Computed values

According to MS-PBEl, CaSr₃SO₃ (No. 38) has a reciprocal of the direction-averaged inverse hole effective mass of 1.003 m0.

At the AM05 level, lutetium arsenate (No. 13) (using the LuVO₄ cell parameters) shows a theoretical lowest direct bandgap of 2.592 eV.

At the WC level, CsC2 (I4/mmm) shows a basal-plane ρλ of 1020 10⁻¹⁶ Ω m² and a ρλ along the c-axis of 7.462 10⁻¹⁶ Ω m².

According to BLYP, TiTaNbC3 (P-3m1) has a density of states N(E) averaged over approximately EF ± 0.4 eV of 0.345 states/eV per atom.

According to r²SCAN, PbBrI (P21/m) (-2% biaxial strain in the (100) plane) has a theoretical bandgap of 2.88 eV.

At the HISS level, SnGeO₂ (No. 129) shows a theoretical lowest direct bandgap of 2.967 eV.

At the GGA-PBEsol level, KLaIn2Br6 (R3) shows a volume per atom of 38.6 A^3/atom.

According to r²SCAN, In3Ga2As4Sb (R3m) (at 1.5 GPa) has an a-axis length of 4.223 angstrom, a cell length c of 52.06 angstrom, a D_calc of 5.608 g/cm^3, an average nearest-neighbor distance of 2.538 angstrom, a shortest In–neighbor distance in the first coordination shell of 2.601 angstrom and a maximum first-shell In–neighbour separation r_max of 2.800 angstrom.

At the r²SCAN level, Au3Ag (Pmm2) (at 1.5 GPa) shows a wavenumber of the lowest-lying optical phonon at the Brillouin zone centre (negative if imaginary) of 46.42 cm⁻¹.

At the GGA-PBEsol level, ZnBeGe₂As₄ (No. 82) ([100]–[001] shear strain: +4.5%) shows a theoretical bandgap of 0.29 eV.

According to HSE, CuK₂F₂Br₂ (No. 12) has a wavenumber of the lowest-lying optical phonon at the Brillouin zone centre (negative if imaginary) of -52.87 cm⁻¹.

According to PET-OMAD-S (machine-learned potential), WMo₃Ti₂C₃ (No. 156) has a Voigt–Reuss–Hill shear modulus of 81.30 GPa, an E_VRH of 218.3 GPa, a stiffness matrix element C11 of 403.6 GPa, a stiffness matrix element C12 of 131.2 GPa, a stiffness matrix element C13 of 151.0 GPa and a stiffness matrix element C33 of 409.6 GPa.

According to BEEF-vdW, CdI2-type vanadium diiodide has a volume per atom of 35.5 A^3/atom.

According to GGA-PBEsol, Pd₂Ba₂SiGe₅ (No. 38) has a ΔEf of -0.63 eV atom⁻¹.

At the DFT-LDA level, AlLa₂SbTe₆ (No. 8) shows a volume per atom of 34.2 A^3/atom.

At the PET-OMat-S (machine-learned potential) level, Al₆IrAgNi₂Pt₂ (No. 107) (remark: doubtful: the cell and its end members may not have kept one structure) shows an energy of mixing ΔE_mix (reference states: PtNiAgAl₃ and PtNiIrAl₃, both in space group P4mm) of 14.21 meV/atom.

According to SevenNet-0 (machine-learned potential), In2Ga2As3Sb (P3m1) (at 0.5 GPa) has a wavenumber of the lowest-lying optical phonon at the Brillouin zone centre (negative if imaginary) of 27.87 cm⁻¹.

According to rev-vdW-DF2, SnGe₃S₂Se₆ (No. 6) has a ΔEf of -0.20 eV atom⁻¹.

At the HISS level, Al₄ScY (No. 216) shows a volume per atom of 19.1 A^3/atom.

At the GGA-PBEsol level, ZnHgCd₂S₄ (No. 115) (remark: without LO-TO splitting) shows a top zone-centre optical mode of 297 cm⁻¹.

At the HSE level, Zr3NiN (Cmcm) shows a volume per atom of 16.0 A^3/atom.

At the DFT-LDA level, Mg₂S₃O (No. 4) shows a reciprocal of the direction-averaged inverse hole effective mass of 0.935 m0.

At the HSE level, YN (P63/mmc) shows a theoretical lowest direct bandgap of 1.963 eV. In experiments on YN (Fm-3m), the smallest direct gap is 1.45 eV (powder, optical absorption edge).

At the HSE level, Co₂HfB₂ (No. 139) (remark: without LO-TO splitting) shows a top zone-centre optical mode of 589 cm⁻¹.